MS-PBEl run on Ag3CuPd2Sn2 (space group Amm2, #38) finished: calculated band-gap energy = 0.0 eV
HSE06 run on SnB2O3H2 (space group P31m, #157), at the lattice parameters of SnB2O3F2 finished: calculated band-gap energy = 3.6 eV
HSE06 run on ordered In0.5Ga0.5N (space group R-3m, #166), under 1.5 GPa pressure finished: calculated band-gap energy = 1.7 eV; vs measured: In0.5Ga0.5N (alloy, wurtzite, P63mc): band gap 1.75 eV (film, 295 K, optical absorption)
HSE06 run on CdB2GeO6 (space group R-3, #148), at the lattice parameters of MgB2GeO6 finished: calculated band-gap energy = 6.5 eV